formula & space group & case & theory & remark & result & measured \\
\hline
ScInN2 & P3m1 & -2% isotropic strain within the (0001) plane & revPBE+D3(BJ)-ATM & - & lowest zone-centre optic mode frequency (negative when imaginary) 107.1 cm-1; ε_∞ (isotropic average) 6.679 & - \\
double perovskite LiSr2ReO6 & Fm-3m & +1% uniaxial deformation along [111] & r2SCAN meta-GGA & doubtful & m_h* (harmonic average over directions) 1.649 mₑ & - \\
SnGe4SeTe4 & Cm & -1% isotropic strain within the (100) plane & SCAN & - & electron effective mass 0.26 mₑ & - \\
MnFeCoNi & P2/m & -2.25% isotropic strain within the (001) plane & MEAM (force field) & - & V/N 11.2 A^3/atom & - \\
CdZnTe2 & P3m1 & - & PBE+D3(BJ) & - & electron effective mass 0.08 mₑ & - \\
CsRbF2 & P4/mmm & - & revPBE & doubtful & m_h* (harmonic average over directions) 1.719 mₑ & - \\
SnGePCl & - & sheet, +1.5% biaxial strain in its plane & DFT (PBE) & - & IP 5.57 eV & - \\
TlGaPAs & Pmm2 & under uniaxial strain of +2% in the [001] direction, other dimensions fixed & PET-MAD-S 1.6 (machine-learned potential) & - & lowest zone-centre optic mode frequency (negative when imaginary) 52.96 cm-1 & - \\
La7Co2Ag & P4/mbm & - & DFT (PBE) & - & net magnetic moment μ 0.00 μB per atom & - \\
W4Se7Te & P3m1 & - & PBE+D3(BJ) & - & V/N 20.4 A^3/atom & - \\
HfO2 & P4_2/nmc & -2% isotropic strain within the (110) plane & CHGNet 0.3.0+D3(BJ) (machine-learned potential) & without LO-TO splitting & highest Γ-point phonon frequency 689 cm-1 & unstrained HfO2 (monoclinic, P21/c): highest zone-centre phonon 774 cm⁻¹ (highest Raman-active mode, Raman spectroscopy) \\
Mg2ZnO3 & P6_3/mmc & - & SevenNet-l3i5 (machine-learned potential) & - & relative energy vs. P-3m1 ordering -1.608 meV/atom & - \\
α-V2O5 & Pmmn & -2.4% isotropic strain within the (001) plane & r2SCAN meta-GGA & - & electron effective mass 3.32 mₑ & - \\
Ti2W2AlC3 & P3m1 & +1.5% isotropic strain within the (0001) plane & DFT (PBE) & - & density of states N(E) averaged over approximately E_F ± 0.4 eV 0.308 states/eV per atom; E_strained − E_unstrained 7.683 meV/atom; direction-averaged in-plane stress σ_ip (positive for tension) 6.718 GPa & - \\
Na2TaNbO6 & P4/mmm & -3% isotropic strain within the (001) plane & DFT (PBEsol) & - & lattice strain perpendicular to the (001) planes 1.050 % & - \\
Be & P6_3/mmc & - & AM05 & - & V/N 7.8 A^3/atom & volume 8.11 Å³/atom (diffraction) \\